formula & symmetry & system & experimental value & theory & result \\
\hline
barium hafnium oxide BaHf₃O₆ & P4/mmm & - & - & PBE+U & average DOS within approximately ±0.2 eV of the Fermi level 0.503 states/eV per atom \\
D03 Fe₃Ge & - & - & Fe3Ge (Pm-3m): ordered moment = 2.2 μB (for Fe, magnetization and Mossbauer spectroscopy) & LDA & average DOS within approximately ±0.2 eV of the Fermi level 0.734 states/eV per atom; average v_F 3.000 10⁵ m/s; spin polarization P close to the Fermi level -24.93 %; largest local spin magnetic moment μ_spin 2.621 μB \\
MnCoPdNi intermetallic & Pmmm & -3% (100) biaxial strain & - & GGA-PBEsol & average DOS within approximately ±0.2 eV of the Fermi level 1.309 states/eV per atom; average v_F 2.341 10⁵ m/s; spin polarization P close to the Fermi level -0.08 %; largest local spin magnetic moment μ_spin 2.970 μB; E_strain 17.23 meV atom⁻¹; average in-plane normal stress (+ tensile, − compressive) -8.050 GPa \\
Ag2AuIn & Fm-3m & on the lattice of Pd2AuIn & - & GGA-PBE & average DOS within approximately ±0.2 eV of the Fermi level 0.258 states/eV per atom; average v_F 13.63 10⁵ m/s \\
SrMnPb₂ intermetallic & I4/mmm & cell parameters taken from SrMnSn₂ & - & LDA & average DOS within approximately ±0.2 eV of the Fermi level 0.817 states/eV per atom; spin polarization P close to the Fermi level -13.84 %; largest local spin magnetic moment μ_spin 2.949 μB \\
CuSn3O4 & Pmm2 & at 4.5 GPa & - & r²SCAN & average DOS within approximately ±0.2 eV of the Fermi level 0.258 states/eV per atom; largest local spin magnetic moment μ_spin 0.000 μB \\
TaW₄Mo₃ intermetallic & Cmmm & [010] axis strained uniaxially by +2% & - & WC & average DOS within approximately ±0.2 eV of the Fermi level 0.472 states/eV per atom \\
Pt & Fm-3m & -1.5% biaxial strain in the (001) plane, other dimensions held & - & GGA-PBE & average DOS within approximately ±0.2 eV of the Fermi level 1.808 states/eV per atom; average v_F 4.171 10⁵ m/s; E_strain 12.19 meV atom⁻¹; average in-plane normal stress (+ tensile, − compressive) -8.525 GPa \\